DFT results

## 2H-CuScO2
PBE0 results
theoretical band gap: 4.4 eV
experiment: CuScO2 (phase not stated): optical gap 3.3 eV

## zinc-blende AlAs (space group F-43m), -1% [111] uniaxial strain
TASK results
theoretical smallest direct gap: 3.682 eV
experiment: unstrained AlAs (F-43m): smallest direct gap 3.0 eV (approximate)

## tetragonal CaC2, -3% [110] uniaxial strain
GLLB-SC results
theoretical smallest direct gap: 3.841 eV

## TiP-type ZrAs, (0001) biaxial strain, ε∥ = +2%, ε⊥ = 0
GGA-PBEsol results
phonon-limited resistivity at 300 K: 36 μΩ cm
experiment: unstrained ZrAs (P63/mmc): resistivity 393 μΩ cm (powder, 300 K, four-lead)

## fluorite-type LuH2 (space group Fm-3m)
PET-OMAD-S (machine-learned potential) results
longitudinal speed of sound in a polycrystal: 5.010 km/s
transverse speed of sound in a polycrystal: 3.205 km/s
elastic Debye temperature: 482.9 K
experiment: Debye temperature 361 K

## face-centered cubic Al
MEAM (force field) results
longitudinal speed of sound in a polycrystal: 6.621 km/s
transverse speed of sound in a polycrystal: 3.293 km/s
elastic Debye temperature: 431.8 K
experiment: longitudinal speed of sound 6.32 km/s (at 5 MHz), transverse speed of sound 3.111 km/s (298 K, quasi-isotropic), Debye temperature 375 K

## B2AsBi (space group P-4m2), on the lattice of B2AsSb
GGA-PBEsol results
mean distance to the nearest neighbour: 2.123 Å
mean distance from the Bi site to its 4 nearest neighbours: 2.260 Å

## AlNbC2 (space group R-3m)
PET-OMat-S (machine-learned potential) results
bulk modulus: 235 GPa

## HfTi2N3 (space group I4/mmm)
PET-OMat-S (machine-learned potential) results
lowest optical phonon at the zone centre (negative if imaginary): 152.4 cm⁻¹

## antiperovskite Ca3NSb
GGA-PBEsol results
hole mass (harmonic mean over directions): 0.139 m_e
shear modulus (Hill average): 53.06 GPa
Young's modulus (Hill average): 124.0 GPa
elastic constant C11: 134.7 GPa
elastic constant C12: 26.11 GPa

## cubic BN, (001) biaxial strain, ε∥ = +1%, ε⊥ = 0
GGA-PBEsol results
mean distance to the nearest neighbour: 1.572 Å
shortest distance from N to its first shell of neighbours: 1.572 Å
longest distance from N to its first shell of neighbours: 1.572 Å

## LiBaSb (space group P63/mmc)
GW (G0W0 from PBE) results
theoretical smallest direct gap: 1.340 eV

## B6O (space group R-3m)
PBE+D3 results
theoretical smallest direct gap: 1.966 eV

## Zn2TeSe (space group P-4m2)
PET-OMAD-S (machine-learned potential) results
shear modulus (Hill average): 25.43 GPa
Young's modulus (Hill average): 66.08 GPa
highest zone-centre vibration of the computed cell: 197.2 cm⁻¹
energy of mixing from ZnSe and ZnTe in the F-43m structure: 22.27 meV/atom
Poisson's ratio (Hill average): 0.299
longitudinal speed of sound in a polycrystal: 3.993 km/s

## MgSc (space group R-3m)
LAK results
density of states within about 0.4 eV of the Fermi level: 0.902 states/eV per atom

## famatinite Cu3SbS4 (space group I-42m), at 4 GPa
r²SCAN results
density of states within about 0.2 eV of the Fermi level: 0.105 states/eV per atom

## Ti2HfCN2 (space group P3m1)
GGA-PBEsol results
lattice constant a: 3.081 Å
lattice constant c: 7.493 Å
density: 8.473 g/cm³
mean distance to the nearest neighbour: 2.151 Å

## B1 PbS
GGA-PBE results
theoretical band gap: 0.3 eV
experiment: band gap 0.42 eV (NaCl type)

## zinc-blende ZnS
GGA-PBEsol results
hole mass (harmonic mean over directions): 0.355 m_e
experiment: hole mass 0.59 m_e (zincblende, 300 K)

## ScAlN2 (space group P-4m2), (001) in-plane biaxial strain of -1.6%
PET-MAD-S 1.6+D3(BJ) (machine-learned potential) results
lowest optical phonon at the zone centre (negative if imaginary): 274.6 cm⁻¹

## rock-salt ScS, (111) biaxial strain, ε∥ = +3%, ε⊥ = 0
r²SCAN results
resistivity times mean free path, ρλ (in the basal plane): 9.170 10⁻¹⁶ Ω m²
resistivity times mean free path, ρλ (along c): 9.201 10⁻¹⁶ Ω m²
energy relative to the unstrained cell: 22.51 meV/atom
mean in-plane stress, positive in tension: 6.296 GPa

## half-Heusler HfNiSn (space group F-43m)
GGA-PBEsol results
bulk modulus: 139 GPa

## rock-salt BaS (space group Fm-3m), (001) in-plane biaxial strain of -0.5%
r²SCAN+D3(BJ) results
volume: 33 Å³/atom
experiment: unstrained BaS (Fm-3m): volume 32.58 Å³/atom (diffraction)

## AlB2-type YB2, (10-10) in-plane biaxial strain of +1.5%
GGA-PBEsol results
theoretical band gap: 0.0 eV
experiment: unstrained YB2 (P6/mmm): band gap 0 eV (metallic, no gap)

## CuRhO2 (space group R-3m)
GGA-PBEsol results
remark: doubtful: the cell is unstable against strain in DFT
elastic constant C11: 199.2 GPa
elastic constant C12: 231.7 GPa
elastic constant C13: 161.0 GPa
elastic constant C33: 171.0 GPa
elastic constant C44: -77.33 GPa

## CuTaW2 (space group P4mm)
EAM (force field) results
remark: doubtful: it relaxed to a cell whose proportions differ from the given one's by over 8%; without LO-TO splitting
top optical phonon: 209 cm-1

## zinc-blende BeSe
GW (G0W0 from PBEsol) results
theoretical band gap: 3.6 eV
experiment: band gap 4.2 eV

## c-BP, pressurized to 5 GPa
PET-OMAD-S (machine-learned potential) results
longitudinal speed of sound in a polycrystal: 10.82 km/s
transverse speed of sound in a polycrystal: 6.673 km/s
elastic Debye temperature: 979.6 K
experiment: BP (F-43m) at ambient pressure: Debye temperature 985 K

## MgZnO2 (space group P3m1)
GGA-PBEsol results
volume: 12 Å³/atom

## YScGaN3 (space group P3m1), (0001) in-plane biaxial strain of -0.75%
GGA-PBEsol results
theoretical smallest direct gap: 1.679 eV

## Al3PSb2 (space group P3m1)
PET-OMAD-S (machine-learned potential) results
shear modulus (Hill average): 29.40 GPa
Young's modulus (Hill average): 75.65 GPa
elastic constant C11: 102.1 GPa
elastic constant C12: 39.99 GPa
elastic constant C13: 32.64 GPa
elastic constant C33: 116.9 GPa

## rock-salt NaI
GW (G0W0 from PBE) results
theoretical smallest direct gap: 5.845 eV
experiment: band gap 5.9 eV (rock salt, mostly low-temperature values)